DFT results

Bi3SbTe6, nanosheet, isotropic in-plane strain of +1.2% by PBEsol => ionization potential (IP) 5.30 eV
VO2 [#139], biaxially strained by -1% in the (100) plane by r2SCAN => atomic volume 23.3 Å³/atom [measured: unstrained VO2 (P21/c): volume = 9.84 Å³/atom (diffraction)]
MgCdV3O8 [#186] by PBE+U => maximum local spin moment 1.030 Bohr magnetons
ordered MoS1.25Se0.75 [#6], biaxially strained by -2.4% in the (001) plane by HSE06@PBE => calculated electronic band gap 1.29 eV
Pt3TeSSe4, nanosheet, +1.6% uniaxial strain along the shortest lattice vector, other dimensions fixed by SCAN (remark: doubtful) => electron affinity χ 4.56 eV
Mg2FeIr5B2 [P4/mbm] by PBE => maximum local spin moment 2.940 Bohr magnetons
zinc-blende GaN, biaxially strained by +1% in the (110) plane by Stillinger-Weber (force field) => energy relative to the unstrained structure 2.790 meV atom⁻¹, direction-averaged in-plane stress σip (positive for tension) 3.868 GPa
2H-WTe2 [P63/mmc], -4.5% biaxial strain in the (0001) plane by PBE+rVV10L => atomic volume 23.8 Å³/atom
SnGeBi4Te8, nanosheet by PBE+D3(BJ) (remark: doubtful) => electron affinity χ 5.02 eV
CoCu2Ni [#8] by SevenNet-l3i5 (machine-learned potential) (remark: without LO-TO splitting) => top zone-centre optical mode 294 cm-1
Si3GeSn2 [#44], biaxially strained by -1% in the (001) plane by RPBE (remark: doubtful) => electronic density of states near the Fermi level (within about 0.2 eV) 0.068 states/eV per atom
Ti4Nb4C5 [#8] by PET-OMat-S (machine-learned potential) => formation enthalpy -0.67 eV/atom
ordered Ge0.2Si0.8C [#160] by GFN1-xTB (tight binding) => conduction-band effective mass 0.55 m₀
TaGe [#225], in the unit cell of HfGe by optB86b-vdW => electronic density of states near the Fermi level (within about 0.2 eV) 0.704 states/eV per atom, arithmetic mean of the Voigt and Reuss shear moduli 48.93 GPa, VRH Young's modulus 126.4 GPa, elastic constant C11 245.6 GPa, elastic constant C12 28.48 GPa, elastic constant C44 26.80 GPa
ordered Sc0.8Ga0.2N [#12] by PET-MAD-S 1.6 (machine-learned potential) => lowest zone-center optical phonon frequency (negative if imaginary) 108.8 cm-1
PbCaTa2O6 [#123], at 8 GPa by optB88-vdW => electronic density of states near the Fermi level (within about 0.2 eV) 0.374 states/eV per atom